How well do first-principles methods describe KLa2CuS6 (C2/c)?

Band gap. In the lab it is 2.4 eV (powder, 295 K, diffuse reflectance). Calculations give 1.54 eV with r²SCAN, 2.35 eV with HSE06, 1.46 eV with r2SCAN+rVV10 and 2.89 eV with DD-r2SCANH with spin-orbit coupling.